DFT results

Calculations on orthorhombic AuS2I [C222_1] with rev-vdW-DF2 yield a computed electronic band gap of 0.7 eV. Calculations on orthorhombic Ba4ZnCd [Cmmm] (biaxial ε∥ = -4.5%, (001) plane) with r2SCAN yield a unit-cell edge length a of 5.706 Å, a b-axis lattice constant of 14.69 Å, a lattice constant c of 6.118 Å, a ρ of 4.708 g/cm³, a mean nearest-neighbour (NN) spacing of 3.431 Å and a shortest Ba–neighbor distance in the first coordination shell of 3.421 Å. Calculations on VSe2 [P63/mmc] (on the lattice of VS2) with rVV10 yield a net magnetization of 0.3 μB/atom. Measurements on TaPt2 (Cmcm) find a volume of 15.90 Å³/atom (diffraction). With PBEsol, we obtain for TaPt2 [I4/mmm] a volume per atom of 16 Å3/atom. With r2SCAN+rVV10, we obtain for rhombohedral GeSbTe3 [R3m] (-1.6% strain applied along the [1-100] axis) a density of states N(E) averaged over approximately EF ± 0.2 eV of 0.444 states/eV per atom, an elastic strain energy of 1.408 meV atom⁻¹ and an applied uniaxial stress (σ > 0 for tension) of -0.878 GPa. Calculations on orthorhombic Zr2Hf3TiO2 [Imm2] with r2SCAN yield a mean interatomic distance between hafnium and its 2 nearest neighbouring atoms of 2.188 Å. With r2SCAN, we obtain for orthorhombic Ta4Nb4MnFe [Cmmm] (uniaxial ε_[010] = +2.4%, ε⊥ = 0) a lowest zone-centre optic mode frequency (negative when imaginary) of 77.23 cm⁻¹. With PBEsol+D3, we obtain for orthorhombic Mg3CdO4 [Cmmm] (remark: doubtful) a directionally averaged hole effective mass (harmonic mean) of 1.024 m_e. Experiment gives SrTa2O6 (phase not stated) a static permittivity of 110. Calculations on monoclinic SrTa2O6 [C2/m] with r2SCAN yield a static relative permittivity of 12. With HISS, we obtain for GeSb3 [R-3m] a computed electronic band gap of 0.0 eV. With HISS, we obtain for LuScIn4S8 [C2/m] (-2% biaxial strain in the (010) plane) a volume per atom of 23 Å3/atom. With r2SCAN, we obtain for cubic IrNi3 [Pm-3m] a density of states N(E) averaged over approximately EF ± 0.2 eV of 1.600 states/eV per atom, an intraband plasma frequency ωp (isotropic average) of 6.761 eV and a direction-averaged ρλ of 4.361 10⁻¹⁶ Ω m².